Q: What does MACE-MPA-0 (machine-learned potential) give for ordered W0.5Mo0.5Si2 [C2/m]?
A: The volume is 13.5 Å³ per atom.

Task: estimate the LDA result for TiAg [P4/nmm].
Answer: lattice constant a 2.841 Å and lattice constant c 7.937 Å
Measurements on TiAg (P4/nmm) find a = 2.903 Å.

Task: estimate the PBE result for CdInGaSe4 [I-4].
Answer: density 5.121 g/cm³, mean distance to the nearest neighbour 2.518 Å, lattice constant a 5.861 Å, lattice constant c 11.57 Å, mean distance from Ga to its 4 nearest neighbours 2.458 Å and mean distance from In to its 4 nearest neighbours 2.642 Å

Task: estimate the PBEsol result for the (010) face of NbRu3Al2 [Cmmm] (12.7 Å thick).
Answer: surface energy 2.41 J/m²

Task: estimate the PBEsol result for PtNi3 [Cmmm].
Answer: volume 11.8 Å³ per atom

Q: What does PBE give for the (0001) face of LuF3 (lutetium fluoride) [P-3c1] (6.8 Å thick)?
A: The ionization potential is 8.81 eV.

Q: What does LDA give for Hf2TiWSi8 [C222]?
A: The density of states within about 0.4 eV of the Fermi level is 0.307 states/eV per atom.

Q: What does HSE06@PBE give for a neutral V_W center in a sheet of WS2 (tungsten disulfide) (36-site supercell) (remark: doubtful)?
A: The calculated widest gap near the Fermi level is 0.976 eV.

Q: What does SevenNet-l3i5 (machine-learned potential) give for the (0001) face of InAu3O2 [R-3m] (13.5 Å thick)?
A: The surface energy is 0.14 J/m².

Q: What does HSE06@PBE give for the (10-10) face of wurtzite gallium phosphide (13.2 Å thick)?
A: The calculated band gap is 1.98 eV.
In experiments on GaP (wurtzite, P63mc), the band gap is 2.13 eV (nanostructure, 4 K).

Task: estimate the PBEsol result for Ta3TiSi8 [C222].
Answer: density of states within about 0.4 eV of the Fermi level 0.314 states/eV per atom

Task: estimate the PBE result for the (110) surface of LiPd2Cu [Fm-3m] (4.2 Å film).
Answer: mean distance to the nearest neighbour 2.586 Å, distance between the film's outermost nuclei 2.774 Å and shortest distance between two atoms 2.560 Å

Task: estimate the PBE result for CdHg4Se4Te [Imm2].
Answer: formation energy -0.27 eV per atom

Task: estimate the LDA result for the (010) face of ordered Sc0.6Al0.4N [Immm] (8.9 Å thick).
Answer: electron affinity 3.66 eV

Q: What does LDA give for a neutral V_Cu center in marshite (copper iodide) (Cu-rich case, periodic cell with 32 atoms)?
A: The formation energy is -0.56 eV.

Task: estimate the WC result for the (101) face of α-diplatinum silicide (9.8 Å thick).
Answer: density of states within about 0.2 eV of the Fermi level 0.279 states/eV per atom

Task: estimate the PBEsol result for the (100) face of CaLaAlO4 [I4mm] (3.7 Å thick).
Answer: ionization potential 4.67 eV

Task: estimate the PBE result for Ag3Au2InSn2 [Pm].
Answer: density of states within about 0.4 eV of the Fermi level 0.327 states/eV per atom

Task: estimate the PBEsol result for the (10-10) surface of CuZn [R-3m] (3.8 Å film) (remark: doubtful).
Answer: density of states within about 0.2 eV of the Fermi level 0.407 states/eV per atom

Q: What does PBE+D3(BJ) give for a free-standing 2D crystal of Pd3P2S8 (palladium thiophosphate) [P-3m1] (3 monolayers)?
A: The electron affinity is 4.72 eV.

Task: estimate the RPBE result for the (100) face of ordered PtGe0.5Si0.5 [Pmn2_1] (9.1 Å thick) (remark: doubtful: it includes the strain energy of another functional's geometry).
Answer: surface energy 1.11 J/m²

Q: What does rev-vdW-DF2 give for SnGeSe2 [P21/m]?
A: The lattice constant a is 4.423 Å, the lattice constant b is 4.050 Å, the lattice constant c is 11.43 Å, the density is 5.667 g/cm³, the mean distance to the nearest neighbour is 2.652 Å and the β of the conventional cell is 90.73 °.

Task: estimate the PBEsol result for a neutral Si_Ge center in GeSiN2O [Cm] (30-site supercell).
Answer: mean outward shift of the defect site's first shell of neighbours -0.105 Å and largest shift of a host atom 0.188 Å

Q: What does PBEsol give for the (100) surface of Sr4MgZnN4 [Cmmm] (8.1 Å film)?
A: The surface energy is 0.53 J/m².